compound & symmetry & system & functional & remark & largest local spin magnetic moment μ$_{spin}$ [Bohr magnetons] & measured \\
\hline
K2RhF6 & P-3m1 & - & DFT-HSE06 & - & 0.801 & - \\
orthorhombic EuF$_3$ & - & - & DFT-HSE06 & - & 5.948 & - \\
orthorhombic VBaS$_3$ & - & (110) slab, 5.7 Å thick & DFT-r2SCAN & doubtful: this method may have relaxed the cell to another structure than the given one & 0.974 & - \\
InVF$_3$ & C2/m, monoclinic & - & DFT-PBEsol & - & 1.889 & - \\
GdNbO4 & I41/a & (001) surface, 5.5 Å film & N12 & - & 6.736 & - \\
Li2MnBr4 & Cmmm & - & r²SCAN+rVV10 & - & 4.603 & - \\
UNa$_2$O$_3$ & C2/m, monoclinic & - & HISS & - & 1.629 & - \\
RuMgO$_4$ & - & (001) film, t$_{film}$ ≈ 8 Å, surface ∥ parent {101}_tet, S replacing the outermost O & DFT-HSE06 & - & 1.075 & - \\
RbSbF$_3$Br & P-1, triclinic & substitutional Ge on the Sb site, 1 in every 6 substituted & r²SCAN+rVV10 & doubtful: the result may have an error that comes from the set-up or the analysis & 0.176 & - \\
EuKSiS$_4$ & P2$_1$/m, monoclinic & - & DFT-HSE06 & - & 6.315 & - \\
YNiO3 & Pnma & (100) surface, 8.2 Å film & DFT-HSE06 & - & 1.013 & - \\
double perovskite NbAlSr$_2$O$_6$ & - & substitutional Sn on the Nb site, 1 in every 4 substituted & DFT-HSE06 & doubtful & 0.070 & - \\
BiScO$_3$ & R-3, rhombohedral & neutral Bi vacancy defect, 30-atom simulation cell & LAK & - & 0.109 & - \\
spinel Ni$_2$GeO$_4$ & - & - & LDA+U & - & 1.715 & ordered moment = 2.2 μB (cubic, for Ni, 4.2 K) \\
Hf$_2$BiNaO$_6$ & R3, rhombohedral & substitutional P on the O site (2-fold site), 1 in every 18 substituted & HLE16 & doubtful: differences from other cells or methods may come from unequal k-meshes, smearings or other settings & 0.477 & - \\
VGdO$_4$ & - & (100) film, thickness ≈ 7 Å & DFT-HSE06 & - & 6.927 & - \\
Cs2SrMnBr6 & P-3m1 & - & r²SCAN+rVV10 & - & 4.607 & - \\
FeSr$_2$O$_3$Cl & P4/nmm, tetragonal & - & DFT-HSE06 & - & 4.158 & ordered moment = 3.93 μB (for Fe, at 4 K, by neutron diffraction, on a powder) \\
ilmenite-type TiNiO$_3$ & - & - & r²SCAN+rVV10 & - & 1.630 & ordered moment = 2.25 μB (for Ni) \\
FeLa$_2$LiO$_6$ & R-3, rhombohedral & - & HLE16 & not the ground state & 2.854 & - \\
beta-V$_2$Cu$_2$O$_7$ & C2/c, monoclinic & - & OFR2 & not the ground state & 0.612 & V2Cu2O7 (Fdd2): ordered moment = 0.93 μB (for Cu, neutron diffraction) \\
BiRaO$_2$I & Cmcm, orthorhombic & substitutional Te on the I site, 1 in every 8 substituted & AM05 & doubtful: differences from other cells or methods may come from unequal k-meshes, smearings or other settings & 0.382 & - \\
TiRbSe$_2$ & - & (001) film, ≈8-Å-thick layer, indices in the ordered crystal's lattice basis & SCAN+rVV10 & - & 0.891 & - \\
PuK$_2$Cl$_6$ & C2/m, monoclinic & - & DFT-r2SCAN & doubtful: the run may have ended in a false, metastable or unconverged electronic or spin state & 4.346 & - \\
Cu$_2$Ag$_2$TeO$_6$ & C2/m, monoclinic & (010) slab, 4.4 Å thick & DFT-HSE06 & not the ground state & 0.680 & - \\
ordered Ni$_2$Sn$_{0.5}$Si$_{0.5}$O$_4$ & F-43m, cubic & - & rSCAN & - & 1.652 & - \\
Pb2UCoO6 & Fm-3m, no. 225 & - & DFT-r2SCAN & - & 2.560 & - \\
1T-VSe2 & P-3m1 & - & HSE06+D3(BJ) & - & 1.379 & - \\
TmH$_3$ & P6$_3$/mmc, hexagonal & (0001) slab, 12.8 Å thick & DFT-HSE06 & - & 1.957 & - \\
spinel MnSc$_2$S$_4$ & - & - & MS0 & not the ground state & 4.416 & ordered moment = 5.27 μB (cubic spinel, single crystal, for Mn, 1.38 K, single-crystal neutron diffraction refinement) \\
Mo$_2$FeCsO$_8$ & P-3m1, trigonal & - & SOGGA & not the ground state & 3.981 & - \\
Cr$_2$Mg$_2$O$_7$ & C2/m, monoclinic & - & DFT (LDA) & - & 1.016 & - \\